Calculated properties

According to GGA-PBEsol, CrPO5 (space group P4/n) has a V/N of 12.0 Å^3/atom.
According to GGA-PBE, Cr4Ga4Al13 (space group F-43m) has a V/N of 16.2 Å^3/atom.
At the DFT-LDA level, SbNbP2Br2 (space group P-6m2) shows a V/N of 20.9 Å^3/atom.
According to GGA-PBEsol, VOSe (space group Cmmm) has a V/N of 13.9 Å^3/atom.
According to MACE-MPA-0+D3(BJ) (machine-learned potential), AgLaO6Ti2 (space group P4/mmm, #123) ((001) plane strained biaxially by +3.6%) has a V/N of 12.4 Å^3/atom.
At the GGA-PBEsol level, SSeV2 (space group Pmmn, #59) ((010) plane strained biaxially by +0.8%) shows a V/N of 14.2 Å^3/atom.
According to GGA-PBEsol, CoCu3Pt3 (space group Imm2, #44) ((001) plane strained biaxially by +2.25%) has a V/N of 13.3 Å^3/atom.
According to r2SCAN meta-GGA, Hf3O8Ti (space group P2/m, #10) (pressurized to 6 GPa) has a V/N of 11.6 Å^3/atom.
Experimentally, LaCrGe3 (P63/mmc) has a volume of 19.20 Å³/atom (295 K, diffraction). At the PET-OMat-S (machine-learned potential) level, LaCrGe3 (space group P63/mmc) shows a V/N of 19.3 Å^3/atom.
According to GGA-PBEsol, BiLiO6Pb2 (space group R3, #146) ((0001) plane strained biaxially by -0.5%) has a V/N of 13.9 Å^3/atom.
At the rev-vdW-DF2 level, AlB2N3 (space group Cmcm, #63) shows a V/N of 10.5 Å^3/atom.
At the PET-OMat-S (machine-learned potential) level, NaO4VZn (space group Cmcm, #63) shows a V/N of 12.6 Å^3/atom.